First-principles data

orthorhombic molybdenum diarsenide [Cmc2_1, no. 36]; PET-OMat-S (machine-learned potential); atomic volume 17.2 Å³ per atom; vs measured: MoAs2 (C2): volume 16.77 Å³/atom (diffraction)
In2TiSe3 [P21/m]; r2SCAN+rVV10; calculated E_g 0.00 eV
tetragonal Ba2Zr2S5 [P4/mmm, no. 123]; SCAN; atomic volume 25.8 Å³ per atom
monoclinic Lu3ScGe4 [Cm, no. 8], (010)-plane biaxial strain: -2%; HSE; calculated E_g 0.00 eV
triclinic C11H6ClO3P [P-1, no. 2]; r2SCAN+D3(BJ) (remark: without LO-TO splitting); top zone-centre optical mode 3266 cm^-1
BaSi2 [P6/mmm]; WC; average DOS within approximately ±0.2 eV of the Fermi level 0.605 states/eV per atom; average Fermi velocity 5.591 10⁵ m/s
monoclinic Cu2HgO3 [C2/m, no. 12]; GGA-PBEsol; atomic volume 11.6 Å³ per atom
rhombohedral RbK2Cu3P2 [R-3m, no. 166], +0.75% uniaxial deformation along [11-20]; HSE (remark: doubtful); CBM effective mass 0.41 mₑ
orthorhombic BaZnGa2 [Cmcm, no. 63]; MACE-MPA-0 (machine-learned potential); enthalpy of formation -0.30 eV/atom
monoclinic Al3Se2S [C2/c, no. 15]; GGA-PBEsol; enthalpy of formation -0.48 eV/atom
Sc2CoGaGe [C2/m], -1.5% uniaxial strain along [100]; r²SCAN; atomic volume 16.9 Å³ per atom
NaOsOBr4 [C2/m]; r2SCAN+D3(BJ); mass per unit volume 5.491 g/cc; mean distance to the closest neighbouring atom 2.396 Å; lattice parameter along the a axis 13.02 Å; b 3.681 Å; unit-cell parameter c 7.261 Å; β (conventional cell) 107.4 degrees
orthorhombic TiRuCoAl [Pmmm, no. 47]; HSEsol (remark: without LO-TO splitting); top zone-centre optical mode 411 cm^-1
rhombohedral BaPd4O8 [R-3m, no. 166]; r²SCAN; lattice parameter along the a axis 6.211 Å; unit-cell parameter c 18.74 Å; mass per unit volume 5.499 g/cc; mean distance to the closest neighbouring atom 2.095 Å
orthorhombic MnFe3PtNi3 [Imm2, no. 44], (001)-plane biaxial strain: -0.5%; GGA-PBEsol; calculated E_g 0.00 eV
rhombohedral HfNF [R-3m, no. 166]; r2SCAN+D3(BJ) (remark: without LO-TO splitting); top zone-centre optical mode 628 cm^-1
Zn3Hg2S4Te [Imm2], +0.8% biaxial strain in the (001) plane; r²SCAN; lattice parameter along the a axis 4.062 Å; b 4.101 Å; unit-cell parameter c 28.55 Å; mass per unit volume 5.959 g/cc; mean distance to the closest neighbouring atom 2.435 Å; minimum first-shell coordination distance d_min of Te 2.599 Å
monoclinic Mo4SSe3Te4 [Cm, no. 8]; HSE06@PBE; calculated lowest direct bandgap 1.365 eV
trigonal BaPbZn2O2S2 [P3m1, no. 156]; r2SCAN+rVV10; enthalpy of formation -1.58 eV/atom
SnGeO3 [Cmcm]; GGA-PBEsol; CBM effective mass 0.45 mₑ
trigonal CaMg5As4 [P-3m1, no. 164]; LMBJ (remark: doubtful: the k-points may have missed a band edge, or a crossing of bands); CBM effective mass 0.45 mₑ
hexagonal Os2BC [P-6m2, no. 187]; GGA-PBEsol; atomic volume 10.1 Å³ per atom
rhombohedral Fe5Co2Ni [R3m, no. 160], (0001)-plane biaxial strain: +1.2%; GGA-PBEsol; atomic volume 11.2 Å³ per atom
monoclinic LaSc3As4Se4 [Pm, no. 6]; GW (G0W0@r2SCAN); calculated lowest direct bandgap 0.909 eV